Crystal, Space group, System, Method, Remark, Result, experimental value
Y2ScInN4, I-4m2, -, MACE-MPA-0 (machine-learned potential), -, minimum optical phonon frequency ω_min at the Γ point (imaginary modes negative) -49.34 cm^-1, -
(001)-oriented ordered Sc0.5Al0.5N surface, "I41/amd, No. 141", thickness t = 8.4 Å, DFT (PBEsol), -, avg. NN distance rNN 2.046 Å; extent of the slab's atomic coordinates along the surface normal 6.451 Å; shortest interatomic distance 1.913 Å, -
HfTeS2, -, "Bi substituting for Te in a sheet, 12.5% Bi", DFT (PBE), doubtful, electron work function 4.6 eV, -
(100)-oriented Se4TaV surface, "Cmmm, No. 65", thickness t = 8.7 Å, DFT (PBEsol), doubtful: it includes the strain energy of another functional's geometry, γ_surf 0.4 J m⁻², -
ordered InP0.5Sb0.5, "P3m1, No. 156", -, PET-OMAD-S (machine-learned potential), -, minimum optical phonon frequency ω_min at the Γ point (imaginary modes negative) 39.74 cm^-1, -
ordered Mg1.5Cd0.5PbO4, "R-3m, No. 166", -, DFT-LDA, -, ΔEf -2.0 eV/atom, -
Ge3Si7, C2, "neutral Si vacancy (site 3 of 4), 40-atom cell, Ge-rich", DFT-LDA, doubtful: it includes the strain energy of another functional's geometry, formation energy E_f 3.6 eV, -
half-Heusler hafnium nickel tin, "F-43m, No. 216", "tin-site indium (InSn), substituted fraction x = 1/8", PET-OMat-S (machine-learned potential), -, substitution energy 0.9 eV, -
Janus PtSSe, -, "neutral platinum vacancy (VPt), pure-element reservoirs, 27-atom supercell", DFT (PBE), doubtful: it includes the strain energy of another functional's geometry, formation energy E_f 2.1 eV, -
Te, Pm-3m, "(001) surface, 16.0 Å film", DFT-LDA, -, DOS near EF (about ±0.2 eV) 0.633 states/eV per atom, -
TaAl, P4/mmm, "(110) surface, 9.9 Å film", SevenNet-l3i5 (machine-learned potential), -, γ_surf 2.0 J m⁻², -
IrMo3, "Pm-3n, No. 223", -, rSCAN, -, DOS near EF (about ±0.4 eV) 1.049 states/eV per atom, -
lithium cobalt phosphate, "I-4, No. 82", -, DFT (PBEsol), -, maximum local spin moment 2.546 Bohr magnetons, "LiCoPO4 (olivine, Pnma): ordered moment 3.35 μB (for Co)"
Li3PS3Se, "Cm, No. 8", -, PBE+D4, -, mean atomic volume 20 Å3/atom, -
2H-silicon carbide, -, -, DFT-LDA, -, mean atomic volume 10 Å3/atom, volume 10.34 Å³/atom (diffraction)
Cd5S3Se2, R3m, -, DFT (PBEsol), -, lattice parameter a 4.188 Å; c-axis lattice parameter 51.38 Å, -